compound  symmetry  case  functional  remark  result  experimental value
tetragonal Al₅As₄Sb  I4̄  +1.6% uniaxial strain along [001]  DFT-PBEsol  -  volume per atom 24.2 Å³/atom  -
cubic rubidium potassium hydride (Rb₃KH₄)  Pm3̄m  -  DFT-HSE06  -  Poisson's ratio (Voigt–Reuss–Hill average) 0.200; longitudinal wave velocity of the polycrystalline aggregate 3.242 km s⁻¹; aggregate shear-wave velocity V_S 1.984 km s⁻¹; elastic-constant Debye temperature T_D 219.4 K  -
tetragonal ZrTiMnPd intermetallic  P4mm  -  DFT-PBEsol  doubtful: it relaxed to a cell whose proportions differ from the given one's by over 8%  volume per atom 15.3 Å³/atom  -
orthorhombic vanadium chromium boride (VCrB₄)  Pmmm  -  TM  -  net magnetic moment μ 0.19 μB per atom  -
tetragonal CaGeP₂  I4̄2d  -  DFT-HSE06  -  E_form -0.59 eV atom⁻¹  -
tetragonal MgB₂GeN₄  I4̄2m  +2.4% uniaxial strain along [100], other dimensions held  DFT-PBEsol  -  energy relative to the unstrained structure 5.290 meV/atom; axial stress under uniaxial loading (tensile positive) 8.285 GPa  -
Pb3SnS4  C2/m  +1.5% biaxial strain in the (001) plane, other dimensions held  SevenNet-l3i5 (machine-learned potential)  -  lowest zone-center optical phonon frequency (negative if imaginary) -64.61 cm-1  -
cubic copper silicide (Cu₃Si)  Pm3̄m  -  DFT-r2SCAN  -  density of states within about 0.2 eV of the Fermi energy 0.271 states/eV per atom; average v_F 10.17 10⁵ m/s; direction-averaged Drude plasma frequency 8.230 eV; direction-averaged resistivity scaling figure of merit (ρ_0λ) 7.854 10⁻¹⁶ Ω m²  -
tetragonal calcium tin antimonide (CaSn₂Sb)  P4/mmm  -  DFT-r2SCAN  without LO-TO splitting  ω_max(Γ) 176 cm-1  -
hexagonal manganese germanide (Mn₂Ge)  P6₃/mmc  -0.5% biaxial strain in the (0001) plane  DFT-HSE06  -  net magnetic moment μ 2.77 μB per atom  -
villiaumite (NaF)  -  +3% biaxial strain in the (111) plane  PBEsol+D3  -  energy relative to the unstrained structure 5.843 meV/atom; average of the two in-plane principal stresses (tension taken as positive) 2.414 GPa  -
tetragonal lithium oxide (LiO)  P4₂/mnm  -1% biaxial strain in the (001) plane  PBEsol+D3(BJ)  doubtful: it relaxed to a cell whose proportions differ from the given one's by over 8%  calculated band gap E_g 3.02 eV  unstrained LiO (P63/mmc): optical gap = 3.0 eV (powder, 295 K, UV/Vis diffuse reflectance)
trigonal CaSn₂ intermetallic  P3̄m1  -  optPBE-vdW  -  c44 23.80 GPa; Poisson's ratio (Voigt–Reuss–Hill average) 0.296; longitudinal wave velocity of the polycrystalline aggregate 3.447 km s⁻¹; aggregate shear-wave velocity V_S 1.854 km s⁻¹; elastic-constant Debye temperature T_D 196.2 K  -
tetragonal barium gold aluminum oxide (Ba₂AuAlO₄)  P4/mmm  -  SCAN  doubtful  hole effective mass (harmonic mean over directions) 1.376 m₀  -
monoclinic MgCdHgZnSe₄  Pm  -  DFT-HSE06  -  E_form -0.83 eV atom⁻¹  -
In2GaAlO6  P-6m2  at 10 GPa  SCAN  -  calculated band gap E_g 2.74 eV  -
tetragonal CsRbCd₂Bi₂ intermetallic  P4mm  -  DFT-PBEsol  without LO-TO splitting  ω_max(Γ) 123 cm-1  -
WAs2  C2/m  +0.5% biaxial strain in the (001) plane  DFT-r2SCAN  -  longest As bond length in the first coordination shell 2.975 Å; out-of-plane strain normal to (001) -0.314 %  -
rhombohedral K₂ZnGeCl₆  R3  -  DFT-r2SCAN  -  lowest zone-center optical phonon frequency (negative if imaginary) 32.45 cm-1  -
YAlO3  P3m1  -2% biaxial strain in the (0001) plane  MACE-MPA-0 (machine-learned potential)  -  energy relative to the unstrained structure 11.64 meV/atom; average of the two in-plane principal stresses (tension taken as positive) -7.319 GPa  -
cubic molybdenum tungsten oxide (Mo₃WO₈)  Pm3̄m  -  SevenNet-l3i5 (machine-learned potential)  -  volume per atom 10.9 Å³/atom  -
1T-NbTe₂  P3̄m1  -1% uniaxial strain along [1-100]  r2SCAN+D3(BJ)  without LO-TO splitting  ω_max(Γ) 266 cm-1  unstrained NbTe2 (monoclinic distorted 1T, C2/m): highest zone-centre phonon = 254.1 cm⁻¹ (Raman spectroscopy)
Ti2BiAs3  Fmm2  -  r2SCAN+rVV10  -  volume per atom 18.6 Å³/atom  -
3R-MoS₂  -  -  DFT-HSE06  doubtful: it includes the strain energy of another functional's geometry  E_form -0.93 eV atom⁻¹  MoS2 (molybdenite, C7, P63/mmc): formation enthalpy = -276.1 kJ/mol (298.15 K)